First-principles data

Compound	Space group	System	expt.	Method	Result
Al4CuPd2	#123	-	-	PBEsol+SOC	D(E) averaged from about 0.2 eV below to about 0.2 eV above E_F 0.284 states/eV per atom
ReBa2AgO6	#225	-	-	GGA-PBEsol	linear birefringence (e-ray index minus o-ray index) 0.000
SnAu2Mg	#123	-	-	r2SCAN meta-GGA	ΔH_f -0.26 eV atom⁻¹
Ta4Ti2CN5	#156	-	-	r2SCAN meta-GGA	volumetric mass density 11.77 g/cm^3; mean NN distance 2.191 Å; a-axis lattice constant 2.945 Å; c-axis lattice parameter 16.93 Å; average distance from the Ta site to its 6 nearest neighbors 2.218 Å
VMg2O4	#12	-	-	OFR2	V/N 11.3 Å³ per atom
ThBaF6	#225	-	-	HSE06 hybrid DFT	calculated energy band gap 8.36 eV
RbMg4As3	P4/mmm	-	-	GGA-PBEsol	m_e* 0.36 m₀
K4Se3S	#156	-	-	GGA-PBEsol	V/N 31.9 Å³ per atom
ScTiInAl	I4/mmm	on the lattice of ZrScInAl	-	DFT-LDA	calculated energy band gap 0.00 eV
epsilon-indium(II) selenide	#187	uniaxial [11-20] strain of +1.5%	-	r2SCAN+D3(BJ)	lowest zone-center optical phonon frequency (negative if imaginary) 16.67 cm-1
SnCuAgTi	#216	-	-	optB88-vdW	D(E) averaged from about 0.2 eV below to about 0.2 eV above E_F 0.972 states/eV per atom; average Fermi velocity 2.361 10⁵ m/s
barium zinc oxide	#166	under 1 GPa	BaZnO2 (P3121) at ambient pressure: volume = 17.00 Å³/atom (diffraction)	r2SCAN meta-GGA	V/N 21.8 Å³ per atom
YCdRbBr5Cl	#1	uniaxial [001] strain of -1%	-	GGA-PBEsol	lowest zone-center optical phonon frequency (negative if imaginary) 28.60 cm-1; average high-frequency dielectric constant 3.133; isotropically averaged refractive index n(λ → ∞) 1.770
ZnNiAs	#216	-	-	GGA-PBEsol	bulk resistivity at room temperature 13.1 micro-ohm cm
Al2Cu2Te3Se	#5	-	-	HSE06 hybrid DFT	V/N 26.2 Å³ per atom
CdY2Ag	Fm-3m	-	-	DFT-LDA	V/N 23.1 Å³ per atom